Simulation summary

formula	symmetry	system	lab value	method	remark	result
Mn2Se4Zn	I-4, tetragonal	-	-	r²SCAN	-	energy of formation -0.63 eV per atom
Li8GaGe	R-3m	-	-	the RPA on formation and cohesion (on PBEsol's orbitals)	-	formation energy by the RPA -0.25 eV per atom; cohesive energy by the RPA 2.05 eV per atom
Sr3FeO5	P-1	-	-	r²SCAN+U	-	theoretical band gap 0.36 eV
Ag2AlLi	Fm-3m, cubic	-	volume 15.74 Å³/atom (diffraction)	GGA-PBE	-	volume 15.9 Å³ per atom
KNaO	P4/nmm, tetragonal	-	-	r²SCAN	-	volume 16.2 Å³ per atom
BC2CrV2	Cmcm, orthorhombic	-	-	r²SCAN	-	volume 8.7 Å³ per atom
NiO3Rh	R3c, rhombohedral	-	-	r²SCAN	-	volume 9.8 Å³ per atom
CaLu2O5Pb	P21/m, monoclinic	-	-	r²SCAN	-	volume 14.6 Å³ per atom
GaNa5O4	P42mc, tetragonal	-	-	r²SCAN	-	net moment 0.00 μB per atom
Be3Fe	Pm-3m, cubic	double counting: fixed, kelvin: 600	-	PBEsol+DMFT at 600 K with a fixed double counting	-	magnetic ions' share of the states at the poorer edge of the gap by DMFT, taken as 0 if there is no gap or a wide band sets it 0.0 %
CaFe2S4	C2/c	-	-	r²SCAN	-	volume 24.1 Å³ per atom
AlBBaO4	R3c, rhombohedral	-	-	r²SCAN	-	density 4.20 g/cm³; energy above competing phases 24 meV/atom; cohesive energy 6.40 eV/atom
CdKNaTe2	Cccm, orthorhombic	-	-	r²SCAN	-	net moment 0.00 μB per atom
AsInLa2	Cmcm, orthorhombic	-	-	the RPA on formation and cohesion (on PBEsol's orbitals)	from fcc In and grey As	formation energy by the RPA -1.06 eV per atom
HgMn2NiO6	R-3, rhombohedral	-	-	GGA-PBE	-	bulk modulus 147 GPa
CuO6RaSi2	P4/mmm, tetragonal	-	-	r²SCAN	-	theoretical band gap 1.93 eV